DFT results

crystal & symmetry & case & method & remark & result & experiment \\
\hline
CrB-type MoB & - & +1.2% (100) biaxial strain & MACE-MPA-0 (machine-learned potential) & - & volume 10.5 Å³ per atom & unstrained MoB (I41/amd): volume 10.23 Å³/atom (diffraction) \\
rhombohedral FeVO$_3$ & R3c & - & HSE03 & - & net magnetic moment 1.40 μB per atom & FeVO3 (phase not stated): saturation moment per atom 0.03 μB (4.2 K, at 11 kG, weak net moment, vibrating coil magnetometer) \\
tetragonal SnSi$_5$ & I$\bar{4}$m2 & uniaxial strain ε = -1.5% along [001] & GW (G0W0 from HSE06) & - & calculated band gap 0.88 eV & - \\
orthorhombic MoZr$_2$ & Fmmm & - & GGA-PBEsol & - & density 7.930 g/cm³; mean distance to the nearest neighbour 2.833 Å; lattice constant a 4.728 Å; lattice constant b 4.749 Å; lattice constant c 10.38 Å; mean distance from the Mo site to its 8 nearest neighbours 2.838 Å & - \\
trigonal Ni$_2$TiAs$_2$ & P$\bar{3}$m1 & - & vdW-DF-cx & - & density of states within about 0.2 eV of the Fermi level 0.775 states/eV per atom & - \\
tetragonal Zn$_2$ZrHf & P4/mmm & - & HISS & - & calculated band gap 0.00 eV & - \\
orthorhombic MgCa$_2$Te$_2$S & Immm & - & GGA-PBEsol & - & volume 26.8 Å³ per atom & - \\
RbScGeCl6 & P312 & (10-10) biaxial strain, ε∥ = -2.25%, ε⊥ = 0 & HSE & without LO-TO splitting & highest zone-center phonon frequency 313 cm⁻¹ & - \\
tetragonal CuHfSc$_2$ & P4/mmm & uniaxial strain ε = +1% along [001] & MACE-MPA-0 (machine-learned potential) & without LO-TO splitting & highest zone-center phonon frequency 169 cm⁻¹ & - \\
ClLuO4Sb2 & P4/mmm, No. 123 & (100) biaxial strain, ε = +1.6% & r²SCAN+D3(BJ) & - & calculated band gap 1.28 eV & - \\
orthorhombic Pd$_2$GaNb & F222 & - & r²SCAN+SOC & - & density of states within about 0.4 eV of the Fermi level 0.482 states/eV per atom & - \\
hexagonal VS$_2$ & P6$_3$mc & - & rVV10+SOC & - & density of states within about 0.2 eV of the Fermi level 0.577 states/eV per atom; largest spin moment on one atom 0.548 μB; largest orbital moment on one atom, in size 0.007 μB & - \\
RuIrCu & P4/nmm & - & LDA & - & volume 12.7 Å³ per atom & - \\
Cs3PS3 & R3m & +1.5% uniaxial strain along [1-100], other dimensions held & DD-RSH-CAM & - & calculated smallest direct gap 4.450 eV & - \\
trigonal CTi$_2$ & P$\bar{3}$m1 & - & mBEEF & - & density of states within about 0.2 eV of the Fermi level 0.711 states/eV per atom; mean Fermi velocity 2.705 10⁵ m/s & - \\
orthorhombic Ga$_3$AlRh$_4$Y$_2$ & Amm2 & - & HSEsol & - & density of states within about 0.2 eV of the Fermi level 0.392 states/eV per atom & - \\